Crystal & Space group & System & Theory & Remark & Result & observed \\
\hline
Ba$_{2}$Sb$_{2}$Se$_{5}$ & P2$_{1}$/c & - & GGA-PBEsol & - & transverse speed of sound in a polycrystal 1.515 km/s; elastic Debye temperature 159.6 K & - \\
KRb3Br3ClF4 & Amm2 & - & HSE & - & calculated band gap 3.73 eV & - \\
YAu$_{2}$Ge$_{2}$ & I4/mmm & pressurized to 3 GPa & HSE & - & density of states within about 0.2 eV of the Fermi level 0.172 states/eV per atom & - \\
Co$_{2}$PtNi & I4/mmm & -1% equibiaxial strain in (100) & LDA (VWN) & - & magnetic moment 1.12 μB per atom & - \\
Hf2SnSSe5 & Cm & - & vdW-DF2 & - & shear modulus (Hill average) 12.68 GPa; Young's modulus (Hill average) 32.54 GPa; Poisson's ratio (Hill average) 0.283 & - \\
GaAl$_{4}$N$_{5}$ & I$\bar{4}$ & - & HSE & - & lattice constant a 6.942 Å; lattice constant c 4.392 Å; density 3.886 g/cm³; mean distance to the nearest neighbour 1.894 Å; mean distance from Al to its 4 nearest neighbours 1.889 Å & - \\
Na2MnSnTe4 & P-4 & - & HSE & doubtful: it relaxed to a cell whose proportions differ from the given one's by over 8% & volume 37.5 Å³ per atom & - \\
In$_{4}$AlP$_{5}$ & R3m & - & optB88-vdW & - & calculated band gap 0.82 eV & Al0.2In0.8P (P63mc): band gap 1.8 eV (nanostructure, 300 K, broad cathodoluminescence peak assigned to the shell) \\
Pd6CuAg2Zn3 & P-1 & - & PET-MAD-S 1.6 (machine-learned potential) & - & shear modulus (Hill average) 39.85 GPa; Young's modulus (Hill average) 108.6 GPa; highest zone-centre vibration of the computed cell 229.9 cm⁻¹; energy of mixing from Pd2CuZn and Pd2AgZn in the C2/m structure 6.959 meV/atom; Poisson's ratio (Hill average) 0.362; longitudinal speed of sound in a polycrystal 4.188 km/s & - \\
CoAlGe & P4/nmm & +1% equibiaxial strain in (110) & PET-OMat-S (machine-learned potential) & - & volume 14.5 Å³ per atom & - \\
calcite-type MgCO$_{3}$ & - & -4.5% [1$\bar{1}$00] uniaxial strain, lateral dimensions fixed & ωB97X & - & calculated band gap 12.61 eV & - \\
SnCd$_{3}$Te$_{4}$ & I$\bar{4}$2m & - & r²SCAN & - & formation energy -0.38 eV per atom & - \\
Tl$_{2}$H$_{2}$TeSe & P$\bar{1}$ & - & PBEsol+D3(BJ) & doubtful: it includes the strain energy of another functional's geometry & formation energy 0.03 eV per atom & - \\
La$_{2}$O$_{2}$Se & P$\bar{3}$m1 & pressurized to 2 GPa & GGA-PBEsol & without LO-TO splitting & highest zone-center phonon 391 cm⁻¹ & - \\
TaNb2Cr2Mo & Cmmm & - & TM & - & volume 15.3 Å³ per atom & - \\
In$_{2}$Al$_{2}$AsSb$_{3}$ & P$\bar{4}$m2 & - & GAM & without LO-TO splitting & highest zone-center phonon 307 cm⁻¹ & - \\
Ca$_{2}$LaC$_{2}$ & R$\bar{3}$m & at the lattice parameters of Ca$_{2}$LaN$_{2}$ & r²SCAN+D3(BJ) & - & mean distance to the nearest neighbour 2.518 Å; mean distance from the C site to its 6 nearest neighbours 2.575 Å & - \\
Ba$_{2}$Sb & I4/mmm & -1.5% uniaxial deformation along [110] & GGA-PBEsol & - & lowest optical phonon at the zone centre (negative if imaginary) 11.25 cm⁻¹ & - \\
TiO & P-62m & -1.6% biaxial strain in the (10-10) plane & PET-MAD-S 1.6 (machine-learned potential) & without LO-TO splitting & highest zone-center phonon 607 cm⁻¹ & - \\
Rb$_{2}$CdF$_{2}$Cl$_{2}$ & I4/mmm & - & BEEF-vdW & without LO-TO splitting & highest zone-center phonon 275 cm⁻¹ & - \\
CrB-type HfNi & - & - & GGA-PBEsol & - & volume 15.6 Å³ per atom & - \\
In$_{2}$B$_{2}$AsP$_{3}$ & Pm & - & RPA@r²SCAN & - & formation energy -0.03 eV per atom & - \\
Ag$_{5}$Sn & R32 & - & r²SCAN & - & lattice constant a 5.118 Å; lattice constant c 14.47 Å; density 9.989 g/cm³; mean distance to the nearest neighbour 2.942 Å; shortest distance from Ag to its first shell of neighbours 2.936 Å; longest distance from Ag to its first shell of neighbours 2.964 Å & - \\
Ag$_{2}$Cu$_{5}$ & I4/mmm & - & GGA-PBEsol & - & formation energy 0.05 eV per atom & - \\